Calculated properties

In2Zn2Ag2Se3S3 [P1]; mTASK; calculated band gap: 1.50 eV
Ga5N2AsSb2 [Cm]; HSE06; calculated band gap: 0.00 eV
InGa2SbN4 [R3m]; SevenNet-l3i5 (machine-learned potential); cell volume per atom: 14.3 Å3/atom
BiSnIn2Pd [P3m1]; r2SCAN; crystal density: 8.436 g/cm^3; average nearest-neighbor distance: 2.804 Å; cell parameter a: 4.402 Å; c lattice constant: 7.786 Å; mean bond length between the Pd site and its 7 nearest neighbours: 2.792 Å
ZnK2GeCl6 [R3], (10-10) in-plane biaxial strain of +3%, no out-of-plane cell relaxation; PET-OMAD-S (machine-learned potential) (remark: without LO-TO splitting); highest phonon wavenumber at q = 0 (without LO–TO splitting): 343 cm⁻¹
NiTiGe [P-6m2], at the lattice parameters of TiIrGe; PBEsol (remark: doubtful); largest atomic spin magnetic moment: 0.000 Bohr magnetons
InScYN3 [P3m1], -3% (0001) biaxial strain; r2SCAN; strain-induced change in total energy: 33.32 meV/atom; average in-plane stress (tensile positive): -14.14 GPa
Po3TeCl4 [Cm]; r2SCAN+D3(BJ)-ATM; calculated band gap: 0.80 eV
BaPbTi3O8 [Cm]; PBEsol (remark: doubtful: the cell and its end members may not have kept one structure); mixing energy relative to Pb2Ti3O8 and Ba2Ti3O8 in the C2/m structure: -9.842 meV/atom
Ti4BO [P2/m]; HSE06; K0: 158 GPa
Al5P3Sb2 [R3m]; PBEsol; formation enthalpy: -0.32 eV/atom
Cd3Mg2S2Se3 [R3m]; r2SCAN; total (electronic + ionic) dielectric constant: 8.3
Cd3MgSeTe3 [P3m1], -0.75% [11-20] uniaxial strain; r2SCAN; cell volume per atom: 33.2 Å3/atom
NS2O [P-1]; rMS-RPBEl; calculated band gap: 2.16 eV
SnCdCu2SeTe3 [Cm], +1.5% [010] uniaxial strain; HISS; cell volume per atom: 28.8 Å3/atom
Al3Cu2 [P-3m1]; r2SCAN; cell parameter a: 4.101 Å; c lattice constant: 4.991 Å; crystal density: 4.751 g/cm^3; average nearest-neighbor distance: 2.456 Å [measured: a = 4.106, c = 5.094 Å (powder)]